DFT results

When α-MnS (space group Fm3̄m) is calculated with r²SCAN, the volume is 17.8 Å³/atom. As measured, it has a volume of 17.82 Å³/atom (diffraction). We ran PET-MAD-S 1.6 (machine-learned potential) on Au2 Mg3 Zn4 (space group C2/m) and found that its volume is 17.6 Å³/atom. When S3 Se1 Te3 Zn7 (space group Cm) is calculated with GGA-PBEsol, the volume is 23.2 Å³/atom. When Al1 In7 P2 Sb6 (space group Pm) is calculated with PET-OMat-S (machine-learned potential), the volume is 33.1 Å³/atom. We ran r²SCAN on Ag2 Pd2 Zn1 (space group I4/mmm) and found that its volume is 15.4 Å³/atom. We ran LDA on Tl4CdHgSe4 (space group P2/m) and found that its volume is 26.8 Å³/atom. When Mg1 O5 Si2 (space group Cmcm) is calculated with r2SCAN+D3(BJ)-ATM, the volume is 9.4 Å³/atom. When Au2 O8 S1 Se1 (space group P4̄) is calculated with SOGGA, the volume is 14.1 Å³/atom. When Ga1 Ni1 Ta1 (space group I4mm) is calculated with PET-OMat-S (machine-learned potential), the volume is 14.3 Å³/atom. When Ag1 Al3 Cu2 (space group P4/mmm) is calculated with PET-OMat-S (machine-learned potential), the volume is 14.5 Å³/atom. When NbMoC2 (space group P-62m) is calculated with r²SCAN, the volume is 10.9 Å³/atom. When Co1 Ni6 Ti1 (space group P4/mmm) is calculated with LDA, the volume is 10.5 Å³/atom.